Computed values

Crystal  Space group  Case  lab value  Theory  Remark  Result
MnPt2Al intermetallic  P4/mmm  (110) facet, 8.0 Å slab  -  PBEsol+SOC  not the ground state  largest spin moment on one atom 4.037 μB; largest orbital moment on one atom, in size 0.021 μB
magnesium aluminium oxide spinel  Fd-3m  molybdenum replacing aluminum, 1 of 16 replaced  -  r2SCAN+rVV10  doubtful: differences from other cells or methods may come from unequal k-meshes, smearings or other settings  largest spin moment on one atom 1.909 μB
Co2AgCu intermetallic  I4/mmm  (100) facet, 8.9 Å slab  -  HISS  doubtful: the cells may be in different spin or electronic states, so their differences needn't come from the stated change  largest spin moment on one atom 2.418 μB
LaCoNiP2 (lanthanum cobalt nickel phosphide)  I-4m2  (100) facet, 5.7 Å slab  -  r2SCAN  doubtful  largest spin moment on one atom 0.370 μB
Hf2TiV2S10 (hafnium titanium vanadium sulfide)  P-3m1  -  -  HSEsol  -  largest spin moment on one atom 1.208 μB
Co3NiCu2 intermetallic  P-6m2  -  -  HSE06  -  largest spin moment on one atom 2.092 μB
Ag2MnCr2S6 (silver manganese chromium sulfide)  C2/m  (110) facet, 10.1 Å slab  -  HLE16  -  largest spin moment on one atom 4.022 μB
CuAuO2  P63/mmc  -  -  HISS  -  largest spin moment on one atom 1.036 μB
KSmS2 (potassium samarium sulfide)  R-3m  (11-20) facet, 6.2 Å slab  -  HSE06  -  largest spin moment on one atom 5.038 μB
potassium tetrafluoromanganate(III)  P21/c  -  ordered moment = 2.83 μB (for Mn, 1.5 K, neutron powder diffraction)  PBEsol  -  largest spin moment on one atom 3.313 μB
Ba2CrNbO6 (barium chromium niobium oxide)  Fm-3m  -  -  PBEsol+SOC  not the ground state  largest spin moment on one atom 2.665 μB; largest orbital moment on one atom, in size 0.038 μB
CrCuMn2O4F4  Immm  -  -  HSE06  -  largest spin moment on one atom 3.467 μB
monoclinic gadolinium orthoniobate  -  -  -  mBEEF  -  largest spin moment on one atom 6.823 μB
CsVI3  P63/mmc  (10-10) surface, 20.7 Å film  -  mBEEF  not the ground state  largest spin moment on one atom 2.704 μB
M-type gadolinium orthotantalate  -  (010) facet, 5.5 Å slab  -  HSE06  -  largest spin moment on one atom 6.911 μB
ReCr2O6  P42/mnm  (100) surface, 6.7 Å film  -  PBEsol  -  largest spin moment on one atom 2.333 μB
VPtSe3Te  -  sheet  -  HSE06  -  largest spin moment on one atom 1.348 μB
Mg4NiO5  C2/m  (100) surface, 17.1 Å film  -  vdW-DF-cx  -  largest spin moment on one atom 1.535 μB
KAgOsCl6 (potassium silver osmium chloride)  P312  -  -  LDA  doubtful: it relaxed to a cell whose proportions differ from the given one's by over 8%  largest spin moment on one atom 1.202 μB
CdCrF6 (cadmium chromium fluoride)  R-3  -  -  mTASK  -  largest spin moment on one atom 2.138 μB
bismuth oxyselenide  I4/mmm  chromium replacing bismuth, 1 of 10 replaced  -  r2SCAN  doubtful: the result may have an error that comes from the set-up or the analysis  largest spin moment on one atom 2.719 μB
tetradymite-type Sb2SeTe2  -  titanium replacing antimony, 1 of 14 replaced  -  HSE06+D3(BJ)  -  largest spin moment on one atom 0.830 μB
hexagonal diamond Si  P63/mmc  Cd substituting for Si, 1 in 48  -  LDA  -  largest spin moment on one atom 0.000 μB
Mn2CoAl intermetallic  F-43m  -  -  r2SCAN+rVV10  doubtful: the run may have ended in a false, metastable or unconverged electronic or spin state  largest spin moment on one atom 3.656 μB
Sr2UCu2S5 (strontium uranium copper sulfide)  C2/m  (010) facet, 7.8 Å slab  -  HSE06  -  largest spin moment on one atom 2.394 μB
Ir2BiO6 (iridium bismuth oxide)  P-31m  (11-20) facet, 10.6 Å slab  -  HISS  not the ground state  largest spin moment on one atom 0.927 μB
barium bismuth oxide  R3  selenium replacing bismuth (site 2 of 2), 1 of 8 replaced  -  PBEsol  -  largest spin moment on one atom 0.126 μB
NaYSSe  R3m  phosphorus replacing selenium, 1 of 7 replaced  -  r2SCAN  doubtful  largest spin moment on one atom 0.470 μB
matlockite-type gadolinium oxide chloride  -  (100) facet, 9.7 Å slab  -  PBEsol+D3(BJ)+U  -  largest spin moment on one atom 6.853 μB
Fe5Ni6Ge (iron nickel germanide)  Immm  (001) facet, 15.7 Å slab  -  HSE06  doubtful: the cells may be in different spin or electronic states, so their differences needn't come from the stated change  largest spin moment on one atom 3.391 μB
ZrTiSnS6 (zirconium titanium tin sulfide)  -  bromine replacing sulfur (site 1 of 2) in a sheet, 1 of 24 replaced  -  r2SCAN  -  largest spin moment on one atom 0.144 μB
K2Cu3Se4O12  P-1  -  -  r2SCAN  -  largest spin moment on one atom 0.707 μB